Computed values

PBEsol+D3 predicts that the (110) surface of fluorite-type Al2Cu (Fm-3m) (10.1 Å film) has a work function of 4.57 eV. LDA gives the CaAl2Si2(11-20) surface (P-3m1, trigonal) (film 6.2 angstroms in thickness) a work function of 4.10 eV. GGA-PBE predicts that the WGeSi(100) surface (I4mm, tetragonal) (film 4.9 angstroms in thickness) has a work function of 4.71 eV. GGA-PBEsol predicts that the (101) surface of La2Pd2Cd (P4/mbm) (7.0 Å film) has a work function of 3.03 eV. GGA-PBE gives the MgNiO2(11-20) surface (R-3m, rhombohedral) (film 9.0 angstroms in thickness) a work function of 4.10 eV. r²SCAN predicts that the PtAgCu3(11-20) surface (R3m, rhombohedral) (film 6.8 angstroms in thickness) has a work function of 4.43 eV. GGA-PBE predicts that the Mo(110) surface (Im-3m, cubic) (film 6.7 angstroms in thickness) has a work function of 4.66 eV. Measurements on the (110) surface of Mo (Im-3m) find a work function of 4.95 eV ((110) face). GGA-PBEsol gives the L10 NiFe(110) surface (film 8.7 angstroms in thickness) a work function of 4.74 eV. GGA-PBEsol predicts that the δ-HfN(110) surface (film 9.6 angstroms in thickness) has a work function of 3.56 eV. When HfN (Fm-3m) is measured, the work function is 3.7 eV. GGA-PBE gives the α-Sn(110) surface (14.1 Å film with H-terminated surfaces) a work function of 4.53 eV. GGA-PBEsol predicts that the TaWMoP3(010) surface (Amm2, orthorhombic) (film 6.5 angstroms in thickness) has a work function of 4.55 eV. r²SCAN gives a (100)-cut slab of Fe2Co4Ni (about 10 Å thick, orientation given in the ordered crystal's axes, with platinum in place of the outermost cobalt) a work function of 5.08 eV. LDA predicts that the (100) surface of CaAg (Cmcm) (6.1 Å film) has a work function of 2.70 eV. LDA predicts that the (100) surface of epsilon-Cu3Sn (Pmmn) (8.5 Å film) has a work function of 4.77 eV. PBE+D3 gives the dhcp Al(0001) surface (P63/mmc, hexagonal) (film 4.6 angstroms in thickness) a work function of 4.11 eV. When Al (phase not stated) is measured, the work function is 4.25 eV (in vacuum). r²SCAN gives the (101) surface of SrFe2As2 (I4/mmm) (7.4 Å film) (remark: doubtful) a work function of 3.44 eV. GGA-PBE gives the Fe2O3(0001) surface (R-3c, rhombohedral) (film 8.8 angstroms in thickness) a work function of 3.61 eV. In experiments on Fe2O3 (α, R-3c), the work function is 5.4 eV (single crystal, (0001) face, polished and annealed). GGA-PBEsol predicts that the KFe2As2(101) surface (I4/mmm, tetragonal) (film 3.6 angstroms in thickness) has a work function of 4.35 eV. LDA predicts that a freestanding sheet of MoReS3Se (Pm, monoclinic) (1L nanosheet) (remark: doubtful) has a work function of 4.39 eV. GGA-PBEsol gives the ScAlAs2(11-20) surface (R-3m, rhombohedral) (film 5.7 angstroms in thickness) a work function of 4.17 eV. r2SCAN+rVV10 gives the Y2Pd2Pb(100) surface (P4/mbm, tetragonal) (film 11.6 angstroms in thickness) a work function of 3.13 eV. optB88-vdW predicts that a freestanding sheet of NbSnPtSe5S has a work function of 5.49 eV. WC predicts that the InBP2(11-20) surface (P3m1, trigonal) (film 5.5 angstroms in thickness) (remark: doubtful) has a work function of 5.01 eV. GGA-PBE gives the ordered PdGe0.5Si0.5(100) surface (Pmn21, orthorhombic) (film 5.2 angstroms in thickness) a work function of 4.53 eV. GGA-PBEsol predicts that the NiS(001) surface (Fm-3m, cubic) (film 11.6 angstroms in thickness) has a work function of 5.25 eV. GGA-PBE gives the (110) surface of Cu3Zn (Pmmm) (8.4 Å film) a work function of 4.77 eV. GGA-PBE gives the Ag2NiSn(100) surface (P4/nmm, tetragonal) (film 8.4 angstroms in thickness) a work function of 4.43 eV. GGA-PBEsol gives the Ni2AuBi(110) surface (Fm-3m, cubic) (film 4.4 angstroms in thickness) a work function of 4.45 eV. r²SCAN gives the WTiO4(100) surface (I-4m2, tetragonal) (film 3.9 angstroms in thickness) a work function of 3.90 eV. GGA-PBEsol gives the W2Mo(001) surface (Fmmm, orthorhombic) (film 6.7 angstroms in thickness) a work function of 4.97 eV. LDA predicts that the CoNiAlAs(010) surface (Pmc21, orthorhombic) (film 5.7 angstroms in thickness) has a work function of 4.71 eV. GGA-PBE gives the CsMn2P2(101) surface (I4/mmm, tetragonal) (film 11.1 angstroms in thickness) a work function of 3.69 eV.